Simulation summary

* ZrSn$_2$Se$_6$ (No. 164), substitutional P impurity at the Se site ($\mathrm{P_{Se}}$) (site 3 of 3), 1 out of 24: rVV10 maximum local spin moment 0.172 μ_B
* 1T-SnSe2 (P-3m1), Zn substituting for Sn, 1 in 9: hybrid DFT (HSE06) calculated largest eigenvalue gap in the neighborhood of the Fermi level 0.973 eV, calculated energy separation between the highest filled and lowest empty states 0.000 eV; vs measured: undoped SnSe2 (1T layered hexagonal (trigonal), P-3m1): band gap = 1.0 eV (optical absorption)
* (1 1 0)-oriented Rh$_4$CoNi$_4$ surface (No. 139), slab thickness = 10.8 Å: DFT (PBEsol) (remark: doubtful) electronic density of states near the Fermi level (within about 0.2 eV) 1.478 states/eV per atom, maximum local spin moment 1.929 μ_B
* NbCoTe2 (P3m1): rVV10 min. optical phonon freq. at Γ (imag. as negative) 88.85 cm^-1
* (0 1 0)-oriented MgCdTe$_2$ surface (No. 8), slab thickness = 11.4 Å: HSE03 (remark: doubtful: it includes the strain energy of another functional's geometry) E$_{surf}$ 0.29 J/m2
* Y3ScC2Se2 (P3m1), (11-20) surface, 5.5 Å film: DFT (r2SCAN) electron affinity χ 3.13 eV
* (11$\bar{2}$0)-oriented In$_4$GaAs$_5$ surface (No. 160), slab thickness = 8.5 Å: PBEsol+D3(BJ) electron affinity χ 4.07 eV
* (1 0 0)-oriented CaAl$_2$Se$_4$ surface (No. 97), slab thickness = 11.2 Å: HISS electron affinity χ 3.04 eV
* (11$\bar{2}$0)-oriented Ba$_2$TlPCl$_2$ surface (No. 187), slab thickness = 6.6 Å: PBE0@PBE calculated band gap 1.49 eV
* Ag2In (Pnma): optPBE-vdW electronic density of states near the Fermi level (within about 0.4 eV) 0.296 states/eV per atom
* AlGa7P4As4 (P-1): DFT (PBEsol) cell volume per atom 17.7 Å^3/atom
* PbSnSe$_2$ (No. 10), substitutional P impurity at the Se site ($\mathrm{P_{Se}}$) (site 4 of 4), 1 out of 16: AM05 (remark: doubtful: it includes the strain energy of another functional's geometry) substitutional energy 1.15 eV
* In5GaP2Sb4 (Cm): DFT (r2SCAN) electronic density of states near the Fermi level (within about 0.4 eV) 0.046 states/eV per atom
* zinc-blende HgSe, substitutional W impurity at the Hg site ($\mathrm{W_{Hg}}$), 1 out of 16: TM (remark: doubtful: the moment doesn't fit the electron count, so bands are partly filled on this k-mesh) net μ$_{spin}$ per cell 1.042 μ_B, maximum local spin moment 0.742 μ_B
* NbMo$_{11}$Al$_4$ (No. 38), substitutional Ga impurity at the Al site ($\mathrm{Ga_{Al}}$) (next to 11 Mo and 1 Nb), 1 out of 8: PET-MAD-S 1.6 (machine-learned potential) substitutional energy 0.18 eV
* (0 1 0)-oriented SrCa$_5$Se$_6$ surface (No. 12), slab thickness = 12.6 Å: hybrid DFT (HSE06) ⟨d$_{NN}$⟩ 2.901 Å, film thickness t from the outermost nuclear positions 10.75 Å, minimum interatomic distance 2.851 Å
* fluorite AmO$_2$, neutral Am vacancy ($\mathrm{V_{Am}}$), periodic cell with 24 atoms: hybrid DFT (HSE06) net μ$_{spin}$ per cell 31 μ_B, maximum local spin moment 4.587 μ_B
* tetragonal scheelite BiVO$_4$ (No. 88), substitutional Mn impurity at the vanadium site ($\mathrm{Mn_{V}}$), 1 out of 4: DFT-LDA (remark: doubtful: it includes the strain energy of another functional's geometry) substitutional energy 3.61 eV
* Co$_3$Si (No. 140): DFT (r2SCAN) (remark: doubtful) cell volume per atom 10.5 Å^3/atom
* ZnSiSb2 (I-42d), (110) surface, 8.5 Å film: DFT (r2SCAN) E$_{surf}$ 0.63 J/m2
* (0 0 1)-oriented Mg$_5$Rh$_4$Ga$_2$ surface (No. 2), slab thickness = 14.9 Å: DFT (PBEsol) work function 4.44 eV
* wolframite-type MgMoO$_4$, substitutional Ta impurity at the Mo site ($\mathrm{Ta_{Mo}}$), 1 out of 4: AM05 net μ$_{spin}$ per cell 1 μ_B, maximum local spin moment 0.192 μ_B
* In$_3$Te$_4$ (No. 166), substitutional Bi impurity at the In site ($\mathrm{Bi_{In}}$) (site 1 of 2), 1 out of 12: rVV10 substitutional energy 0.34 eV
* K2CaBr4 (C2/m), (100) surface, 12.2 Å film: r2SCAN+D3(BJ)-ATM calculated band gap 5.07 eV